Simulation summary

| crystal | space group | case | measured | method | remark | result |
|---|---|---|---|---|---|---|
| Heusler MnCo2Sn | - | uniaxial strain ε = -3% along [110] | unstrained MnCo2Sn (L2_1, Fm-3m): ordered moment 3.6 μB (for Mn) | HSE06 hybrid DFT | - | density of states within about 0.2 eV of the Fermi level 0.587 states/eV per atom; spin polarisation near the Fermi level -61.25 %; largest spin moment on one atom 4.072 μB |
| PbGe2SeTe2 | P3m1 | - | - | r2SCAN+rVV10 | - | calculated band gap 0.78 eV |
| Ta3Ga | P4/mmm | - | - | HISS | - | calculated band gap 0.00 eV |
| In5P2As3 | I-4m2 | - | - | MACE-MPA-0 (machine-learned potential) | - | lowest optical phonon at the zone centre (negative if imaginary) 46.19 cm⁻¹ |
| Co3Ga2Ge | Cmmm | - | - | PET-OMat-S (machine-learned potential) | - | volume 12.1 Å³/atom |
| Ti2NbSi2 | P4/mbm | uniaxial strain ε = -1.5% along [110] | - | PET-OMat-S (machine-learned potential) | - | energy relative to the unstrained cell 3.040 meV/atom; uniaxial stress, positive in tension -4.059 GPa |
| B2 KH | - | +2.4% biaxial (001) strain at constant perpendicular cell length | - | optPBE-vdW | without LO-TO splitting | highest zone-center phonon 371 cm-1 |
| K2Li2ZrSe4 | C222 | - | - | GGA-PBEsol | - | bulk modulus 17 GPa |
| Mg2BrI3 | Pm | - | - | rVV10 | - | volume 32.9 Å³/atom |
| fcc Cu | - | under biaxial strain of +1.5% in the (110) plane | unstrained Cu (Fm-3m): volume 11.81 Å³/atom (diffraction) | r2SCAN meta-GGA | - | volume 11.6 Å³/atom |
| MgBe2HgTe4 | P-42m | - | - | GGA-PBEsol | doubtful: the cell and its end members may not have kept one structure | energy of mixing from Be3HgTe4 and Mg3HgTe4 in the P-43m structure 15.72 meV/atom |
| CoRh | Amm2 | - | - | GGA-PBEsol | - | formation energy 0.07 eV/atom |